1. ZrLa$_{3}$Sb$_{5}$ in P6$_{3}$/mcm, no. 193: r2SCAN+rVV10 formation energy -1.2 eV/atom
2. Al$_{3}$Ir in P6$_{3}$/mmc, no. 194, H at an interstitial site: r²SCAN binding energy of one added H atom 0.28 eV, volume that one added H atom takes up 1.2 Å³, change of the cell's net moment with one H atom added 0.00 μB
3. CdRbBr$_{3}$ in Pnma, no. 62: r2SCAN+rVV10 volume 31 Å³/atom
4. CuSr$_{2}$AsTe in P6$_{3}$/mmc, no. 194: r2SCAN+rVV10 volume 27 Å³/atom
5. nickeline (NiAs) in P6$_{3}$/mmc, no. 194, (11$\bar{2}$2) face, spin-unpolarized: r²SCAN (remark: perhaps lowered by a distortion) surface energy 0.9 J/m2
6. SnPt$_{5}$Y$_{10}$ in P4/nbm, no. 125: r²SCAN shear modulus 20 GPa, Young's modulus 54 GPa
7. Bi12SnO20 in I23: HSE06 calculated band gap 3.5 eV; vs expt.: band gap = 2.86 eV (powder, 295 K, diffuse reflectance)
8. (111) NiGe$_{2}$ surface in Cmce, no. 64, spin-unpolarized: r²SCAN work function 4.8 eV
9. BaScPt3 in P-3m1, (0001) surface: r2SCAN+rVV10 work function 2.4 eV
10. NaCaSb in F-43m: r2SCAN+rVV10 calculated band gap 1.9 eV
11. (103) ZrHf$_{2}$LuN$_{5}$ surface in Cm, no. 8: r²SCAN surface energy 1.3 J/m2
12. AgK$_{2}$SbTe$_{3}$ in P2$_{1}$3, no. 198: r2SCAN+rVV10 bulk modulus 18 GPa